We ran hybrid DFT (HSE06) on tetragonal Au2BaCaZn (I-4m2) and found that its theoretical bandgap energy is 0.0 eV. When monoclinic O3Ra2Rb2 (C2/m) is calculated with hybrid DFT (HSE06), the theoretical bandgap energy is 1.6 eV. When cubic PtTi3 (Pm-3n) (under 1.5 GPa) is calculated with hybrid DFT (HSE06), the theoretical bandgap energy is 0.0 eV. Experimentally, PtTi3 (Pm-3n) at ambient pressure has a band gap of 0 eV (a metal, no gap). We ran hybrid DFT (HSE06) on wurtzite OZn (-1% biaxial strain parallel to (10-10)) and found that its theoretical bandgap energy is 2.5 eV. In the lab, unstrained OZn (wurtzite, P63mc) shows a band gap of 3.44 eV (single crystal, 10 K, photoluminescence).